We ran vdW-DF-C09 on orthorhombic Li2AgAsSe2S2 (Fmm2, No. 42) and found that its average volume per atom is 22.4 Å³/atom.
We ran PBEsol on VGeSb (P4/nmm) and found that its average volume per atom is 16.9 Å³/atom.
When orthorhombic CdHg3S2Se2 (Amm2, No. 38) is calculated with r²SCAN, the average volume per atom is 27.7 Å³/atom.
When monoclinic Ge3Te4 (C2/m, No. 12) is calculated with PET-OMat-S (machine-learned potential), the average volume per atom is 28.9 Å³/atom.
We ran SevenNet-0 (machine-learned potential) on orthorhombic Pt4SeS3O16 (Imm2, No. 44) (remark: doubtful: it relaxed to a cell whose proportions differ from the given one's by over 8%) and found that its average volume per atom is 13.3 Å³/atom.
When FrGaS2 (C2/c) is calculated with PBEsol, the average volume per atom is 31.1 Å³/atom.
We ran r²SCAN on trigonal La3Sb2S (P-3m1, No. 164) and found that its average volume per atom is 31.8 Å³/atom.
We ran PET-OMat-S (machine-learned potential) on Tl5Br4I (C2/m) and found that its average volume per atom is 40.0 Å³/atom.
We ran MACE-MPA-0 (machine-learned potential) on melilite-type Ba2CuGe2O7 and found that its average volume per atom is 17.0 Å³/atom.
We ran r²SCAN on tetragonal La2Au2Al (P4/mbm, No. 127) and found that its average volume per atom is 25.9 Å³/atom.
When orthorhombic BaIrP (Cmce, No. 64) is calculated with r²SCAN, the average volume per atom is 24.8 Å³/atom.
When orthorhombic KTlCdSiS4 (I222, No. 23) is calculated with SevenNet-l3i5+D3(BJ) (machine-learned potential), the average volume per atom is 24.0 Å³/atom.
In experiments on YbPd3 (Pm-3m), the volume is 16.41 Å³/atom (diffraction). We ran LDA on AuCu3-type YbPd3 and found that its average volume per atom is 15.3 Å³/atom.
We ran r²SCAN on Zr2AgAl (I4/mmm) and found that its average volume per atom is 19.6 Å³/atom.
When Nb2Si (I4/mcm) is calculated with PET-MAD-S 1.6 (machine-learned potential), the average volume per atom is 16.4 Å³/atom.
When orthorhombic ScCuAlIn (Pmmm, No. 47) is calculated with MACE-MPA-0 (machine-learned potential), the average volume per atom is 18.0 Å³/atom.